When CaAl2Ge2O8 (space group P-3, #147) is calculated with r2SCAN meta-GGA, the V/N is 13.7 Å³/atom.
We ran r2SCAN meta-GGA on LaCu2GaGe(111) surface (space group P4/nmm, #129) and found that its surface energy is 1.26 J m-2.
When ZnGaAlO4 (space group Imma, #74) is calculated with G0W0 with the Bethe-Salpeter equation (from r²SCAN), the lowest direct exciton energy (G0W0+BSE) is 5.77 eV and the calculated E_b of the optical-gap exciton is 0.32 eV.
We ran AFQMC on cohesion (against r²SCAN+rVV10) on MgIn2Se2S2 (space group R-3m, #166) and found that its cohesive energy correction ΔE_coh from AFQMC is -0.06 eV/atom.
When Hg3Al2Se6 (space group R3, #146) is calculated with r2SCAN meta-GGA, the E_form is -0.58 eV/atom.
We ran HSE06 hybrid DFT on GdBiO3 (space group Pnma, #62) and found that its calculated minimum direct band gap is 3.87 eV. Experimentally, GdBiO3 (fluorite-type cubic, Fm-3m) has a band gap of 2.25 eV (powder, UV-Vis diffuse reflectance).
When La4AsTe7 (space group P-4m2, #115) is calculated with r²SCAN+rVV10, the E_form is -1.60 eV/atom.
We ran DD-r²SCANH with spin-orbit coupling on Cs2AgAlF6 (space group Fm-3m) and found that its calculated VBM–CBM gap is 8.54 eV.